Computed values

Compound & Symmetry & experiment & Theory & Volume [Å³/atom] \\
\hline
WC-type ruthenium monoboride & - & - & DFT (r2SCAN) & 10 \\
CsUO3Cl & P21/m & volume = 22.59 Å³/atom (296 K, diffraction) & DFT (r2SCAN) & 23 \\
arsenic(V) sulfide (As$_2$S$_5$) & C2/c, monoclinic & - & r2SCAN+rVV10 & 25 \\
RbLi2(NH2)3 & Cmcm & - & r2SCAN+rVV10 & 10 \\